{"formula": "Ti₂Nb₄C₃", "sg": "No. 164", "xc": "PW91", "computed bandgap [eV]": 0.00}
{"formula": "Zr₃Mo₂AlN₆", "sg": "No. 156", "case": "-3% uniaxial strain along [0001]", "xc": "DFT-PBE", "computed bandgap [eV]": 0.00}
{"formula": "Au₂ZnSiS₄", "sg": "No. 121", "xc": "AM05", "computed bandgap [eV]": 0.35}
{"formula": "ordered Na₀.₂₅Li₁.₇₅O", "sg": "No. 215", "xc": "DFT-PBE", "computed bandgap [eV]": 4.44}
{"formula": "NaCu3Ru2S6", "sg": "C2/m", "case": "+1.12% shear strain between [100] and [010]", "xc": "DFT-PBEsol", "computed bandgap [eV]": 0.00}
{"formula": "ordered W₀.₇₅Mo₀.₂₅Te₂", "sg": "No. 6", "xc": "PBE+SOC", "computed bandgap [eV]": 0.00}
{"formula": "LuOI (lutetium oxide iodide)", "sg": "No. 129", "xc": "hybrid DFT (HSE06)", "computed bandgap [eV]": 4.14}
{"formula": "Pb2ZrTiO6", "sg": "Pmm2", "xc": "SCAN", "computed bandgap [eV]": 2.70}
{"formula": "ordered Sc₀.₅Ga₀.₅N", "sg": "No. 123", "case": "-2.4% uniaxial strain along [100]", "xc": "hybrid DFT (HSE06)", "computed bandgap [eV]": 0.48}
{"formula": "WMoSTe₃", "sg": "No. 156", "case": "+3.6% shear strain between [11-20] and [0001]", "xc": "DFT (LDA)", "computed bandgap [eV]": 0.30}
{"formula": "ordered Mg₀.₂₅Zn₀.₇₅O", "sg": "No. 9", "xc": "GLLB-SC", "computed bandgap [eV]": 3.26, "lab value": "Mg0.25Zn0.75O (alloy, P63mc): band gap 3.83 eV (film, optical absorption)"}
{"formula": "ordered ZnS₀.₅Se₀.₅", "sg": "No. 156", "case": "at 1 GPa", "xc": "DFT-PBEsol", "computed bandgap [eV]": 1.51}
{"formula": "hexagonal BaTiO3", "sg": "P63/mmc", "case": "-1% uniaxial strain along [1-100]", "xc": "HSE06+D3(BJ)-ATM", "computed bandgap [eV]": 3.29, "lab value": "unstrained BaTiO3 (perovskite, P4mm): band gap 3.3 eV (approximate)"}
{"formula": "ScPb2TaO6", "sg": "Amm2", "xc": "hybrid DFT (HSE06)", "computed bandgap [eV]": 3.96}
{"formula": "antifluorite Mg2Sn", "sg": "Fm-3m", "case": "at 3 GPa", "xc": "SCAN", "remark": "doubtful: the gap is so narrow that the bands may be crossed or inverted", "computed bandgap [eV]": 0.08, "lab value": "Mg2Sn (C1, Fm-3m) at ambient pressure: band gap 0.33 eV"}
{"formula": "Y2GeSiO7", "sg": "Cm", "case": "-1.5% uniaxial strain along [001]", "xc": "HSE06@PBE", "computed bandgap [eV]": 6.28}